DFT results

compound & symmetry & case & measured & theory & remark & electron work function [eV] \\
\hline
hexagonal Fe$_3$Ge (0001) & - & thickness t = 6.2 Å & - & PBE & - & 4.41 \\
LaTe$_3$ & - & 2D sheet & - & rev-vdW-DF2 & - & 5.54 \\
ZrTiSn$_2$Se$_8$ & P2/m, monoclinic & 2D sheet, layer count 1 & - & PBE & - & 5.59 \\
WC-type ZrS & P-6m2 & (11-20) surface, 5.2 Å film & - & PBEsol & - & 3.68 \\
FeNiB$_2$ (100) & Pmn2$_1$, orthorhombic & thickness t = 9.2 Å & - & PBEsol & doubtful & 5.18 \\
CoNiSi4 & P4/mmm & (101) surface, 9.2 Å film & - & PBE & - & 4.94 \\
ZrGa3 & I4/mmm & (100) surface, 5.9 Å film & - & LDA & - & 4.04 \\
PbSi$_2$Ge$_3$ (010) & Imm2, orthorhombic & thickness t = 18.3 Å & - & PBE & - & 4.41 \\
HfWCo & Fmmm & (110) surface, 4.3 Å film & - & BLYP & - & 3.19 \\
BiSbSeTe$_2$ & - & substitutional P impurity at the Te site (site 2 of 4) in a sheet, 1/8 substitution & - & PBE+D3(BJ) & doubtful & 5.11 \\
Ni2Ge & Pnma & (001) surface, 14.6 Å film & - & PBEsol & - & 4.39 \\
Pd & - & (311)-oriented film, thickness ≈ 10 Å & - & LDA & - & 5.34 \\
NiAs-type PtSb & P63/mmc & (10-10) surface, 11.0 Å film & - & WC & - & 4.50 \\
ZrTiN$_2$ (10$\bar{1}$0) & R$\bar{3}$m, rhombohedral & thickness t = 3.6 Å & - & PBE & - & 3.69 \\
RuCoNiSi$_6$ (100) & Imm2, orthorhombic & thickness t = 5.7 Å & - & PBE & - & 4.81 \\
YP & Fm-3m & (001) surface, 22.4 Å film & - & PBEsol & - & 4.23 \\
L10 FeNi (110) & - & thickness t = 8.7 Å & - & LDA & - & 4.96 \\
3R-TaS2 & R3m & sheet, 1 layer & TaS2 (P63/mmc): work function = 5.6 eV & r2SCAN+D3(BJ) & - & 6.05 \\
rock-salt ScN (110) & Fm$\bar{3}$m, cubic & thickness t = 11.1 Å & - & LDA & - & 3.49 \\
RuNiAl$_2$ (110) & P4/mmm, tetragonal & thickness t = 6.3 Å & - & PBE & - & 4.76 \\
HfSeTe & P3m1 & sheet, 1 layer & - & LDA & doubtful & 5.06 \\
CoCuSi$_2$ (010) & Pmc2$_1$, orthorhombic & thickness t = 5.6 Å & - & r²SCAN & - & 4.05 \\
Cu$_2$ZrP$_2$ (0001) & P$\bar{3}$m1, trigonal & thickness t = 18.3 Å & - & MS2 & - & 4.56 \\
LaRhGe$_3$ (100) & I4mm, tetragonal & thickness t = 4.4 Å & - & r²SCAN & - & 4.25 \\